Calculated properties

[r²SCAN+rVV10] Mo2NbO6 (P42/mnm, No. 136): volume = 11.4 Å³/atom
[DFT-r2SCAN] CaCuLuS3 (Pnma, No. 62): hydrogenic donor binding energy = 54.8 meV, donor Bohr radius = 8.5 Å, static dielectric constant for point-charge screening = 15.4
[DFT-HSE06] CaGdLuO4 (Pnma, No. 62): theoretical Eg^dir = 4.95 eV, theoretical band gap with SOC = 4.78 eV
[DFT-r2SCAN] stannite BeCu2S4Sn: theoretical Eg^dir = 0.33 eV
[r²SCAN+rVV10] CuGe2N3 (Cmc21): volume = 11.1 Å³/atom
[DFT-r2SCAN] TmZrGa4 (I-4m2), (001) surface (remark: on the Tm side of (001), next to Tm, at a higher saddle than the lowest, with the bond at 1.22 Å): transition-state energy ETS for dissociative adsorption of N2 (r²SCAN) = -0.16 eV
[r²SCAN+rVV10] AcBi2Cu (I4/mmm, No. 139), (114) slab: work function Φ = 3.88 eV
[DFT-HSE06] Na23LiGe2Si9O32(O2)2 (P1): volume = 13.4 Å³/atom
[DFT-r2SCAN] ordered Ba1.5Sr0.5Ge (P21/m, No. 11), (100) slab: ionization energy = 1.65 eV
[DFT-r2SCAN] Cu3Po4Ta (P-43m, No. 215): clamped-ion permittivity ε∞ computed with the r2SCAN functional = 9.68
[DFT-r2SCAN] Ba2Ca2CsH5S6Sr4 (I4/mmm, No. 139), (001) slab: surface energy γ = 0.32 J m-2
[DFT-HSE06] K4O(SO4) (Cmc21): theoretical Eg^dir = 2.99 eV
[DFT-HSE06] MoSeS (molybdenum sulfoselenide) (Cm, No. 8): theoretical Eg^dir = 1.96 eV, theoretical band gap with SOC = 1.54 eV; vs experimental value: MoSeS (Janus 1H monolayer, P3m1): optical gap 1.75 eV (monolayer, 77 K, photoluminescence)
[r²SCAN+rVV10] ordered In0.875Al0.125As (P213, No. 198): magnetic moment per atom = 0.00 μB per atom
[DFT-r2SCAN] Gd15O24Ti (R-3, No. 148): D_calc = 7.52 g/cm3, decomposition energy (negative if stable) = 25 meV/atom, cohesive energy Ec = 7.00 eV per atom
[DFT-r2SCAN] Hf5N8Ti2 (C2/m, No. 12): volume = 11.6 Å³/atom